Calculated properties

BN in F-43m, +2% biaxial strain in the (111) plane by DFT-PBEsol => lowest optical phonon at the zone centre (negative if imaginary) 980.1 cm⁻¹, mean electronic relative permittivity 4.675, long-wavelength refractive index (mean over directions) 2.162, birefringence (extraordinary less ordinary index) -0.033 [experiment: unstrained BN (F-43m): electronic permittivity = 4.5; unstrained BN (cubic, F-43m): refractive index = 2.12; unstrained BN (hexagonal layered (hBN), P63/mmc): size of the birefringence = 0.9 (single crystal, at 250 nm, optically negative, imaging spectroscopic ellipsometry)]
Au3NiSn3 in R-3 by PET-OMat-S (machine-learned potential) => lowest optical phonon at the zone centre (negative if imaginary) 22.08 cm⁻¹
Sc6Ag2Ga3Sn in I4mm by MACE-MPA-0 (machine-learned potential) => lowest optical phonon at the zone centre (negative if imaginary) 54.62 cm⁻¹
TeF6 in Im-3m, under 6 GPa pressure by vdW-DF => lowest optical phonon at the zone centre (negative if imaginary) -137.1 cm⁻¹
C5OsSe5 in C2/c by rVV10 => lowest optical phonon at the zone centre (negative if imaginary) 12.64 cm⁻¹
K3InF6 in I4/m by PET-MAD-S 1.6+D3(BJ) (machine-learned potential) => lowest optical phonon at the zone centre (negative if imaginary) -71.82 cm⁻¹
C10H9NO2 in P21, at 1 GPa by PET-OMAD-S+D3(BJ) (machine-learned potential) => lowest optical phonon at the zone centre (negative if imaginary) 38.55 cm⁻¹
Mn5Co in P-62m by MEAM (force field) => lowest optical phonon at the zone centre (negative if imaginary) 118.2 cm⁻¹